Computed values

Hf₃Si₂ (space group P4/mbm, tetragonal) | a learned potential, on slabs that it relaxed and DFT didn't | Wulff-averaged surface energy from slabs optimized by a machine learning interatomic potential without DFT relaxation: 2.39 J m-2 | surface area share of the dominant form in the equilibrium morphology (slabs relaxed by ML potential, not DFT): 34.9 % | flatness of the Wulff polyhedron based on surface slabs relaxed only with a machine-learned force field: 1.01 | elongation of the Wulff construction from slabs optimized with a machine learning interatomic potential but not with DFT: 1 | ECS sphericity from MLFF-relaxed slabs without DFT relaxation: 0.97
Na₅V₂N₅ (space group C2/m, monoclinic) | revTPSS | volume: 12.7 Å3/atom
Sr₂Zn₃O₅ (space group Immm, orthorhombic) | HSEsol | formation energy: -2.02 eV per atom
HfTa3C4 (space group R-3m) | r2SCAN | volume: 11.4 Å3/atom
VPd₁₅B₈ (space group Cm, monoclinic) | r2SCAN | max. atomic moment: 1.78 Bohr magnetons | magnetization: 0.10 T | Fermi-level spin polarization magnitude: 8 % | magnetic energy difference ΔE = E_other − EFM (lowest-energy other order): 11 meV per magnetic atom
Ti₅Te (space group C2/m, monoclinic), NSP calculation | r2SCAN | D_calc: 5.73 g/cc | cohesive energy: 4.52 eV per atom | density of states at the Fermi level: 0.842 per eV per atom
CuZnAuSnSe₄ (space group I4̄, tetragonal), (211) face | r2SCAN+rVV10 | surface energy σ: 0.46 J m-2
NaTlBaO₃ (space group Cc, monoclinic) | r2SCAN | D_calc: 7.01 g/cc | energy relative to the most stable decomposition products: -1 meV per atom | cohesive energy: 4.02 eV per atom
MgCd₂Se₃ (space group Imm2, orthorhombic), (132) face | r2SCAN+rVV10 | surface energy σ: 0.53 J m-2
ordered Mg₀.₂₅Zn₀.₇₅O (space group Pmn2₁, orthorhombic), put: acceptor, on: cation, density: saturated, kelvin: 300, level: hse06-edges | py-sc-fermi, on r2SCAN's energies with HSE06's band edges | log10 of the free hole concentration in cm⁻³ at 300 K: 3.4 | base-10 logarithm of the number of acceptor atoms in solid solution per cubic centimeter: 18.6 | electron chemical potential at 300 K measured from the top of the valence band: 1.00 eV
Hf3TaGa2 (space group Fmm2) | r2SCAN (remark: 60% if the elements aren't told apart) | percentage of total facet area from the dominant form in the equilibrium morphology: 33 %
SrGaSbO₅ (space group C2/c, monoclinic), (110) face | r2SCAN | surface energy σ: 1.26 J m-2
Sr₆UO₈ (space group Fm3̄m, cubic) | r2SCAN | calculated VBM–CBM gap: 0.30 eV
Zn₂Ni₃SbO₈ (space group C2/m, monoclinic), (101̄1) face | r2SCAN | E_vac − EF: 4.26 eV
TmAgPb (space group P6̄2m, hexagonal) | r2SCAN | volume: 23.8 Å3/atom
Ge₂As₂Se₅ (space group P3̄m1, trigonal) | r2SCAN+rVV10 | K0: 45 GPa
LaPr₃Ga₄O₁₂ (space group Pm, monoclinic) | HSE06 (remark: 4f levels left out) | calculated band gap with SOC: 5.49 eV
MgZr₈ (space group I4/mmm, tetragonal), (001) face | r2SCAN | surface energy σ: 1.50 J m-2
Sr₃ZnV₁₂O₃₂ (space group Cm, monoclinic), pH: 7 | a Pourbaix diagram (r2SCAN+U, with tabulated energies of ions and oxides) | Pourbaix decomposition energy at pH 7 and 1.23 V: 0.13 eV per atom | fraction of non-O, non-H atoms dissolved or released as gas at pH 7 and 1.23 V: 100 % | volume ratio of oxygen-containing solid products to the parent phase at pH 7 and 1.23 V: 0.0
CuBe₂AlTe₄ (space group I4̄2m, tetragonal) | r2SCAN+rVV10 | total magnetic moment per atom: 0.00 Bohr magnetons per atom
elpasolite Cs₂NaScCl₆ | HSE06 | calculated VBM–CBM gap: 5.54 eV
Zr₁₅AlSi₁₆ (space group C2, monoclinic) | r2SCAN | formation energy: -0.87 eV per atom
CaNb2Ir2 (space group I4/mmm), (103) surface | r2SCAN+rVV10 | surface energy σ: 2.05 J m-2
MnPt5 (space group Cmmm), (131) surface | r2SCAN | ΔE_CO* (r2SCAN): -1.86 eV | r2SCAN-calculated carbon adsorption energy ΔE_C: 2.65 eV | r²SCAN adsorption energy difference ΔE_C − ΔE_CO: 4.50 eV